Simulation summary

[r2SCAN+rVV10] Li2Ca3Zn2P4 (P-3m1): bulk modulus = 64 GPa
[r2SCAN+D4] Bi2Sb2Te3Se3 (R3m): bulk modulus = 29 GPa
[r²SCAN] manganese cobalt gallium silicide (Mn4Co8Ga3Si) (Pm-3m): bulk modulus = 206 GPa
[r²SCAN] TiMoTc2 intermetallic (Fm-3m): bulk modulus = 262 GPa
[r²SCAN] Sc2AgIn intermetallic (Fm-3m): bulk modulus = 81 GPa
[r²SCAN] Ba4YCuW2O12 (P4/mmm): bulk modulus = 130 GPa
[r²SCAN] Nb8Rh intermetallic (R-3): bulk modulus = 189 GPa
[r²SCAN] hexagonal Li2O2 (P63/mmc): bulk modulus = 81 GPa [measured: bulk modulus = 94.77 GPa (powder, synchrotron XRD in a diamond anvil cell to 57 GPa)]
[r²SCAN] Ba8Nb7ReO28 (Cm): bulk modulus = 57 GPa
[r2SCAN+rVV10] In31IrTe16Se32 (Cm): bulk modulus = 19 GPa
[r²SCAN] Ni47Ge16As (I4/mmm): bulk modulus = 210 GPa
[r2SCAN+rVV10] PdSeO4 (C2/c): bulk modulus = 29 GPa
[r²SCAN] magnesium tantalum nitride (MgTaN2) (I41/amd): bulk modulus = 263 GPa
[r²SCAN] hexagonal elpasolite Cs2NaAlF6 (R-3m): bulk modulus = 41 GPa
[r²SCAN] calcium iridium oxide (Ca3IrO6) (R-3): bulk modulus = 115 GPa
[r2SCAN+rVV10] magnesium cadmium selenide (MgCdSe2) (Pmn21): bulk modulus = 52 GPa
[r²SCAN] KRh2Sn intermetallic (P63/mmc): bulk modulus = 55 GPa
[r2SCAN+rVV10] sinoite (Si2ON2): bulk modulus = 126 GPa
[r²SCAN] magnesium platinum silicide (MgPt5Si) (P4/mmm): bulk modulus = 211 GPa
[r2SCAN+rVV10] Cu(CO)(HSO4) (P21/c): bulk modulus = 15 GPa
[r²SCAN] ErMnNi4 intermetallic (F-43m): bulk modulus = 153 GPa
[r²SCAN] SmPdIn intermetallic (P-62m): bulk modulus = 90 GPa
[r²SCAN] α-CaAlF5 (C2/c): bulk modulus = 86 GPa
[r²SCAN] Ti4AlCO2 (P63/mmc): bulk modulus = 193 GPa
[r²SCAN] hafnium niobium gallium carbide (HfNbGaC) (P63mc): bulk modulus = 171 GPa
[r2SCAN+rVV10] ruthenium oxide (RuO4) (P-43n): bulk modulus = 17 GPa
[r²SCAN] calcium zinc manganese oxide (Ca3ZnMnO6) (R-3c): bulk modulus = 137 GPa
[r²SCAN] Zr2Fe3Si (P63/mmc): bulk modulus = 146 GPa
[r2SCAN+rVV10] MgZr(BO3)2 (R-3): bulk modulus = 154 GPa
[r2SCAN+rVV10] vanadium oxide (V2O5) (Pnma): bulk modulus = 53 GPa [measured: V2O5 (Pmmn): bulk modulus = 50 GPa]
[LDA] Mo5GeB2 (I4/mcm): bulk modulus = 291 GPa
[r2SCAN+rVV10] Hg8Cd15TcSe16S8 (P1): bulk modulus = 56 GPa